Simulation summary

| formula | symmetry | system | functional | calculated energy band gap [eV] | measured |
|---|---|---|---|---|---|
| trigonal BaTa2O6 | P-31m | - | DD-r2SCANH | 6.96 | BaTa2O6 (orthorhombic): band gap = 4.1 eV |
| BaSr2In | I4/mmm | - | DFT-PBEsol | 0.00 | - |
| rhombohedral Ga3AlAs3N | R3m | - | DFT-HSE06 | 0.00 | - |
| triclinic AlSeH | P1 | - | r2SCAN+D3(BJ) | 2.18 | - |
| monoclinic CrCuTe4 | P2/m | +3% (100) biaxial strain, out-of-plane dimension fixed | DFT-HSE06 | 0.00 | - |
| rhombohedral CdCN2 | R-3m | - | DD-r2SCANH | 4.36 | - |
| GaAl2N3 | Immm | -1.5% biaxial strain in the (010) plane | PBEsol+D3 | 2.68 | GaAl2N3 (alloy, P63mc): band gap = 4.87 eV (film, optical transmittance and reflectance) |
| orthorhombic Al3P2As | Imm2 | (001) biaxial strain, ε = +0.8% | rMGGAC | 2.17 | - |